First-principles data

[GGA-PBE] BaEuSiO4 [Cm]: mean atomic volume = 16.0 Å3/atom
[r²SCAN] CoIrSr [Imma, No. 74]: mean atomic volume = 18.5 Å3/atom
[r²SCAN] CeIrAl [Pnma]: mean atomic volume = 19.7 Å3/atom
[r²SCAN] Li₂NiO₄Rh [P2/m, No. 10]: mean atomic volume = 8.9 Å3/atom
[r²SCAN] AgC₂Rb [P4/mmm, No. 123]: mean atomic volume = 26.7 Å3/atom
[r²SCAN] Cd₂CsLaTe₄ [P3m1, No. 156]: mean atomic volume = 39.5 Å3/atom
[GGA-PBE] La₃Sb₅Zr [P6₃/mcm, No. 193]: mean atomic volume = 28.8 Å3/atom
[r²SCAN] NPRuU [P4/nmm, No. 129]: mean atomic volume = 15.4 Å3/atom
[r²SCAN] CoH₃Zn [Pm3̄m, No. 221]: mean atomic volume = 6.8 Å3/atom
[r²SCAN] Ba₄Pd₅Zn₃ [Amm2, No. 38]: mean atomic volume = 22.7 Å3/atom
[r²SCAN] IPSn₂ [R3̄m, No. 166]: mean atomic volume = 29.5 Å3/atom
[r²SCAN] Al₄FeW [F222, No. 22]: mean atomic volume = 14.4 Å3/atom
[r²SCAN] Be₆CoNi [P4/mmm, No. 123]: mean atomic volume = 8.3 Å3/atom
[r²SCAN] LaZrPN4 [P21/m]: mean atomic volume = 13.1 Å3/atom
[r²SCAN] CaFe2Si2 [I4/mmm]: mean atomic volume = 15.6 Å3/atom
[r²SCAN] Heusler AlNi₂Ti: mean atomic volume = 12.5 Å3/atom
[r²SCAN] Al₂CaMn₂ [Immm, No. 71]: mean atomic volume = 19.5 Å3/atom
[r²SCAN] Cd₄Mg₂Na₃P₅ [P3m1, No. 156]: mean atomic volume = 22.2 Å3/atom
[r2SCAN+rVV10] HfHgS₂ [R3̄m, No. 166]: mean atomic volume = 24.4 Å3/atom
[r2SCAN+D4] AsF₆NS₂ [C2/m, No. 12]: mean atomic volume = 15.5 Å3/atom
[GGA-PBE] EuNa₄S₆Si₂ [C2/m, No. 12]: mean atomic volume = 22.8 Å3/atom
[GGA-PBE] CsAlF4 [P4/nbm]: mean atomic volume = 21.6 Å3/atom; vs lab value: CsAlF4 (P-62m): volume = 16.12 Å³/atom (diffraction)
[GGA-PBE] VRuAs [Pnma]: mean atomic volume = 14.6 Å3/atom
[GGA-PBEsol] As₂Fe₂Rb [I4/mmm, No. 139]: mean atomic volume = 19.7 Å3/atom
[HSE] BaC₄CuRb [R3m, No. 160]: mean atomic volume = 30.0 Å3/atom
[GGA-PBE] CaCl2-type Br₂Ca: mean atomic volume = 34.2 Å3/atom; vs lab value: volume = 32.74 Å³/atom (diffraction)
[GGA-PBE] Mn2IrPt [Fm-3m]: mean atomic volume = 14.5 Å3/atom
[r²SCAN] chalcopyrite AgInTe₂: mean atomic volume = 34.1 Å3/atom; vs lab value: volume = 33.02 Å³/atom (diffraction)
[HSE] AlLi₂Mg [F4̄3m, No. 216]: mean atomic volume = 18.2 Å3/atom
[r²SCAN] CrKP₂S₇ [C2, No. 5]: mean atomic volume = 24.0 Å3/atom; vs lab value: volume = 23.16 Å³/atom (diffraction)
[r2SCAN+rVV10] FeHMnO₄ [C2/m, No. 12]: mean atomic volume = 8.4 Å3/atom
[GGA-PBE] RbAlS2 [C2/c]: mean atomic volume = 29.9 Å3/atom